DFT results

Experimentally, FeSi (P213) has a band gap of 0.06 eV (ε, B20). Calculations on naquite (iron monosilicide) with DFT-r2SCAN yield a computed largest spacing between adjacent energy levels near the Fermi level of 0.330 eV and a computed gap between the highest occupied and lowest unoccupied levels of 0.330 eV.
In the lab, La2PbPd2 (P4/mbm) shows a = 7.951, c = 3.934 Å (diffraction). With DFT-r2SCAN, we obtain for La₂PbPd₂ (space group P4/mbm) a cell parameter a of 8.038 angstrom and a unit cell dimension c of 3.917 angstrom.
With SCAN+rVV10, we obtain for In substituting for Sr (site 1 of 2) in RaSr3S4 (space group Cmmm) (1 in 12) a computed largest spacing between adjacent energy levels near the Fermi level of 1.775 eV and a computed gap between the highest occupied and lowest unoccupied levels of 0.000 eV.
Calculations on the (11-20) surface of TaMo2C (space group P63/mmc) (7.5 Å film) with DFT-HSE06 yield a computed E_gap of 0.00 eV.
Calculations on CrMnTa₄ (space group Amm2) with DFT-r2SCAN yield a volume per atom of 15.7 A^3/atom.
Calculations on the (010) surface of LaAu3Al3 (space group Pmmn) (10.6 Å film) with HSE12 (remark: doubtful: it includes the strain energy of another functional's geometry) yield a surface energy per unit area of 1.38 J m-2.
With DFT-r2SCAN, we obtain for Ga_Ge in Ag₂GeTe₃ (space group Cc) (1 out of 6) a cell parameter a of 7.640 angstrom, a b lattice parameter of 13.52 angstrom, a unit cell dimension c of 7.622 angstrom, an average distance from the impurity site to the 4 nearest atoms of 2.645 angstrom and a relative change in volume per atom of -0.534 %.
Calculations on Al₄Mo₃N₄Ti₅ (space group P3m1) with DFT-PBEsol yield a N(E) within ~0.4 eV of EF of 0.538 states/eV per atom, a G_VRH of 119.9 GPa, an E_VRH of 293.9 GPa, an elastic stiffness coefficient c11 of 314.4 GPa, an elastic stiffness coefficient c12 of 75.51 GPa and an elastic stiffness coefficient c13 of 127.5 GPa.
Calculations on Se_Te (site 1 of 3) in a sheet of Ta₂Te₃ (1 out of 18) with DFT-r2SCAN yield a N(E) within ~0.4 eV of EF of 0.331 states/eV per atom.
With DFT-r2SCAN, we obtain for Ag₈CdGa₆InSr₄ (space group I4̄2m) a N(E) within ~0.4 eV of EF of 0.497 states/eV per atom and an energy relative to the composition-weighted average of Sr₂InAg₄Ga₃ and Sr₂CdAg₄Ga₃ in their P4̄m2 forms of 1.858 meV atom⁻¹.
Calculations on V_Cu⁰ in Al₂Cu₄ScTi (space group Fddd) (32-atom supercell) with DFT-r2SCAN yield a N(E) within ~0.4 eV of EF of 0.322 states/eV per atom.
With vdW-DF-cx, we obtain for Si_Ga (site 4 of 9) in Ga₉Ir₂ (space group Pc) (1 out of 36) a N(E) within ~0.4 eV of EF of 0.229 states/eV per atom.
With DFT-HSE06, we obtain for Ir₂VW (space group Imma) (remark: doubtful: the cell and its end members may not have kept one structure) an energy relative to the composition-weighted average of VIr and WIr in their Cmmm forms of 24.16 meV atom⁻¹.
Calculations on V_In⁰ (next to 1 N) in In₆NPSb₄ (space group Pmm2) (24-atom supercell) with DFT-PBEsol yield a N(E) within ~0.4 eV of EF of 0.361 states/eV per atom.
With DFT-HSE06, we obtain for MgLaZnIn2 (space group I-4m2) a N(E) within ~0.4 eV of EF of 0.276 states/eV per atom.
With DFT-PBEsol, we obtain for Ru6TaMo5Ni4 (space group Fmm2) a formation energy per atom of 0.03 eV per atom.
Calculations on MgO₂Zn (space group Cmmm) with DFT-r2SCAN yield a cell parameter a of 4.233 angstrom, a b lattice parameter of 12.74 angstrom and a unit cell dimension c of 4.232 angstrom.
Calculations on a (110)-oriented Ag₅Zr surface (space group P4/mmm) (4.1 Å thin film) with DFT (LDA) (remark: doubtful) yield a N(E) within ~0.2 eV of EF of 0.851 states/eV per atom.
With DFT-r2SCAN, we obtain for C_Si⁰ (next to 1 C) in C₂Ge₃Si₄Sn (space group Cm) (30-atom supercell) (remark: doubtful: the result may have an error that comes from the set-up or the analysis) a mean outward relaxation of the nearest neighbours around the defect of -0.467 angstrom.
Calculations on Ge substituting for As (site 3 of 3) in In8P4As3Sb (space group P3m1) (1 in 9) with DFT-HSE06 yield a substitution energy E_sub of 1.44 eV.
With BEEF-vdW, we obtain for K substituting for La (15-fold site) in La3Cu (space group Pnma) (1 in 24) a N(E) within ~0.4 eV of EF of 1.413 states/eV per atom.
With DFT-PBEsol, we obtain for C₂N₂Ti₃V (space group Cm) a formation energy per atom of -1.31 eV per atom.
With DFT-PBEsol, we obtain for a (100)-oriented Ag₃Au₂Zn₆ surface (space group C2/m) (18.7 Å thin film) a work function of 4.50 eV.
With DFT-r2SCAN, we obtain for a 2D slab of C₄CuN₄Ni an electron affinity χ of 5.04 eV.
With vdW-DF-cx, we obtain for Cl substituting for Te (site 3 of 6) in a sheet of SnSb3Te6 (1 in 12) (remark: doubtful) a work function of 4.76 eV.
With DFT-HSE06, we obtain for Al₄BaO₈Pb (space group Pm) a computed E_gap of 5.60 eV.
Calculations on Rb2PdBr4Cl2 (space group I4/mmm) with DFT-PBEsol yield an electron effective mass of 0.47 m₀.
With SevenNet-0 (machine-learned potential), we obtain for Tl_In (site 2 of 2) in Br₃InK (space group P3̄) (1 out of 8) a substitution energy E_sub of 0.55 eV.
With DFT (LDA), we obtain for RbZnP (space group P-6m2) a computed E_gap of 0.46 eV.
With DFT-PBEsol, we obtain for Cr₁₂GaSn₂ (space group I4/m) a N(E) within ~0.4 eV of EF of 0.693 states/eV per atom, a G_VRH of 116.1 GPa, an E_VRH of 298.4 GPa, an elastic stiffness coefficient c11 of 380.2 GPa, an elastic stiffness coefficient c12 of 144.9 GPa and an elastic stiffness coefficient c13 of 160.7 GPa.
Calculations on Bᵢ⁰ in Bi₄SSe₂ (space group R3̄m) (28-atom supercell, referenced to the pure elements) with r²SCAN+D3(BJ) yield a ΔEf of 2.68 eV.
Calculations on a film, in (112̄0) orientation, of GaNi₂Y (approximately 12 Å thick, indexed in the ordered unit cell, with In on the outermost Ga sites) with MVS yield a work function of 4.35 eV.